DFT results

Calculations on Ge4S2SeTe [Pm] with rev-vdW-DF2 yield a computed min. direct gap of 0.264 eV. Calculations on a (110) slab of CaTe (thickness t ≈ 9 Å) with PBE yield a computed min. direct gap of 1.781 eV. Experiment gives bulk As2MgSi (I-42d) a band gap of 1.83 eV. With r2SCAN+rVV10, we obtain for the (110) chalcopyrite As2MgSi surface (10.5 Å thick film) a computed min. direct gap of 1.153 eV. As measured, bulk C (diamond, Fd-3m) has a smallest direct gap of 7.3 eV. Calculations on the (001) BC8 C surface (H-passivated thin film, t = 8.9 Å) with PBEsol yield a computed min. direct gap of 2.502 eV. With HSE06@PBE, we obtain for the (110) surface of SnSiO4 [C2221] (10.2 Å film) a computed min. direct gap of 4.496 eV. Calculations on the (100) Al2AsGaSb2 surface [Imm2] (8.6 Å thick film) with PBE+D3 yield a computed min. direct gap of 1.155 eV. Experimentally, bulk GeSe (orthorhombic layered, Pnma) has a smallest direct gap of 1.21 eV (300 K, photoreflectance). Calculations on the (11-20) surface of rhombohedral GeSe [R3m] (15.7 Å film) with HSE06@PBE yield a computed min. direct gap of 0.954 eV. With LDA, we obtain for BiSbSe3 [C2/m] (remark: doubtful: the gap is so narrow that the bands may be crossed or inverted) a computed min. direct gap of 0.057 eV. In experiments on bulk CuLaOS (tetragonal, P4/nmm), the optical gap is 3.14 eV (direct). With PBE+U+D3, we obtain for the (11-20) CuLaOS surface [P-6m2] (6.0 Å thick film) a computed min. direct gap of 2.673 eV. With PBE, we obtain for the (100) ordered Ga0.8Al0.2Bi surface [Imm2] (9.0 Å thick film) a computed min. direct gap of 0.356 eV. Calculations on the (11-20) IPZn2 surface [R3m] (6.0 Å thick film) with revPBE yield a computed min. direct gap of 2.190 eV. As measured, bulk InSe (rhombohedral, R3m) has a smallest direct gap of 1.35 eV. With PBE+D3(BJ), we obtain for an atomically thin sheet of gamma-InSe [R3m] (layer count 3) a computed min. direct gap of 0.828 eV. With PBEsol, we obtain for a (11-20) slab of ClHNa2 (slab thickness ca. 7 Å, Miller indices {110} in the underlying cubic lattice, I substitution at the outermost Cl positions) a computed min. direct gap of 3.406 eV. With HSE06@PBE, we obtain for a (0001) slab of Ga2O3 (approximately 9 Å thick, with Y on the outermost Ga sites) a computed min. direct gap of 3.116 eV. Measurements on bulk PbWO4 (I41/a) find an optical gap of 4.3 eV (exciton peak from polarized reflectivity). Calculations on the (001) surface of scheelite-type PbWO4 [I41/a] (14.9 Å film) with PBE0@PBE yield a computed min. direct gap of 5.195 eV. Calculations on the (010) AlAs3Ga2 surface [Imm2] (12.1 Å thick film) with HSE06@PBE yield a computed min. direct gap of 2.012 eV. With HSE06, we obtain for an atomically thin sheet of HfSSe [P3m1] (layer count 2) a computed min. direct gap of 2.371 eV. Experimentally, bulk Cu2GeSe3 (Cc) has a band gap of 0.81 eV (300 K, optical absorption edge). Calculations on the (010) surface of Cu2GeSe3 [Cc] (11.8 Å film) with SCAN yield a computed min. direct gap of 0.356 eV. Calculations on the (100) ordered Ga0.5Al0.5N surface [Pmn21] (9.4 Å thick film) with HSE06@PBE yield a computed min. direct gap of 3.746 eV. Calculations on Al2As5GaIn2 [Cm] with PBEsol yield a computed min. direct gap of 0.551 eV. As measured, bulk SiC (cubic, F-43m) has a smallest direct gap of 6.0 eV (300 K). Calculations on the (110) surface of 3C-SiC [F-43m] (9.2 Å film, hydrogen-capped) with PBE0@PBE yield a computed min. direct gap of 3.611 eV. Measurements on bulk InLiTe2 (chalcopyrite, I-42d) find a band gap of 1.46 eV. Calculations on the (11-20) InLiTe2 surface [P3m1] (6.8 Å thick film) with PBEsol yield a computed min. direct gap of 1.318 eV. Experimentally, bulk Ag2Se (P212121) has a band gap of 0.08 eV (293 K). Calculations on the (010) Ag2Se surface [Cmcm] (15.5 Å thick film) with HSE06@PBE yield a computed min. direct gap of 1.618 eV. With BLYP, we obtain for ordered Si0.5Ge0.5 [Cm] a computed min. direct gap of 1.081 eV.